r²SCAN gives Ru5Nb6Ta (#65) a n(Ta 5d) per atom summed over filled states of 4.2, an E_F-referenced center of mass of the occupied Ta 5d partial DOS of -2.39 eV, a n(Nb 4d) per atom summed over filled states of 4.1, an E_F-referenced center of mass of the occupied Nb 4d partial DOS of -3.23 eV, a n(Ru 4d) per atom summed over filled states of 7.2 and an E_F-referenced center of mass of the occupied Ru 4d partial DOS of -3.45 eV. r²SCAN predicts that SrK4Si3O9 (#40) has a shortest Si–O bond length of 1.59 angstrom, a shortest Sr–O bond length of 2.39 angstrom and a shortest K–O bond length of 2.57 angstrom. r²SCAN gives Nb3Se3S (#176) a mean interband ε″ (800–2500 nm) of 11. r²SCAN gives AlPtRuFe (#216) a mean atomic volume of 13.7 A^3/atom. r2SCAN+rVV10 predicts that Pb2SbBr (#166) has an absorptance averaged over the solar spectrum in the opaque limit of 50 %, a visible light transmission (VLT) through a 10 nm film of 16 %, a spectral width of the hyperbolic regime of 0.00 eV and a mean interband ε″ (800–2500 nm) of 7.0. r²SCAN gives Mg3CaCs4F12 (#166) a conduction-band effective mass of 0.46 mₑ. r²SCAN predicts that In4Mg3Ca (#123) has a CIELAB lightness of 89, a CIELAB a* (+ red, − green) of 4, a b* of 2 and a CIELAB chroma C* of 4. r²SCAN gives CoNi6Rh (P4/mmm) a shortest Co–Ni bond length of 2.45 angstrom, a Ni–Ni nearest-neighbor distance of 2.45 angstrom and a shortest Ni–Rh bond length of 2.52 angstrom. r2SCAN+rVV10 gives BaSrAsCl (R3m) a formation enthalpy of -2.00 eV/atom. r²SCAN gives TaNb5Rh2 (P-4m2) a real part of the relative permittivity at 633 nm of -5.4 and an imaginary part of the dielectric function at 633 nm of 37. HSE gives PaAc2Rb2Se6 (#12) a computed E_g^dir of 2.38 eV. r²SCAN gives MgSO4 (Cmcm) a pressure coefficient of the band gap dE_g/dP of 72.1 meV/GPa, a computed ∂E_g/∂(ln V) of -5.13 eV, a computed direct-gap volume deformation potential a_V of -6.55 eV and a bulk modulus −V(∂P/∂V) of 71.2 GPa. Measurements on it find a bulk modulus of 64.11 GPa (neutron powder diffraction to 6.4 GPa at room temperature). HSE gives ordered FrBr0.8Cl0.2 (#71) a computed E_g^dir of 5.01 eV, a computed E_g^SOC of 4.79 eV and a computed spin-orbit-corrected direct band-gap energy of 4.90 eV. r2SCAN+U+rVV10 shifted to the HSE06 gap gives Cs2TiI4 (Fmmm) a refractive index n (λ → ∞) of 1.89, a high-frequency dielectric constant ε_∞ of 3.57, a RI at 589 nm of 1.95, a static electronic birefringence of 0.003, a birefringence at a wavelength of 589 nm of 0.004 and a lowest photon energy with direct absorption coefficient α_dir ≥ 1 μm⁻¹ of 3.60 eV. r²SCAN gives Li2Rb2SiO4 (#2) a r2SCAN gap without SOC of 4.78 eV. r²SCAN gives Ag6TeO8 (#148) an O–O nearest-neighbor distance of 1.33 angstrom, a shortest Te–O bond length of 1.95 angstrom and a shortest Ag–O bond length of 2.21 angstrom.